First-principles data

iron ditelluride in P6₃/mmc, #194 by revPBE (remark: doubtful: it includes the strain energy of another functional's geometry) → E_f -0.01 eV atom⁻¹ [measured: FeTe2 (ε, Pnnm): formation enthalpy -17.3 kcal/mol, or -0.25 eV/atom (298 K)]
HfAl in P4/mmm, #123 by PET-OMat-S (machine-learned potential) → E_f -0.35 eV atom⁻¹ [measured: HfAl (Cmcm): formation enthalpy -79.79 kJ/mol (direct synthesis calorimetry)]
cubic trisodium bismuthide by GGA-PBEsol → E_f -0.38 eV atom⁻¹ [measured: Na3Bi (P63/mmc): formation enthalpy -190.5 kJ/mol]
LiSbOSe in R3m by GGA-PBEsol → E_f -0.93 eV atom⁻¹